Computed values

| crystal | space group | system | functional | mean atomic volume [Å³/atom] | expt. |
|---|---|---|---|---|---|
| orthorhombic Ag2SO4 | Fddd | -3% biaxial strain in the (100) plane | PET-OMAD-S+D3(BJ) (machine-learned potential) | 12.9 | unstrained Ag2SO4 (Fddd): volume = 13.40 Å³/atom (diffraction) |
| Gd2O2Te | I4/mmm, #139 | - | PBEsol | 19.2 | volume = 19.67 Å³/atom (diffraction) |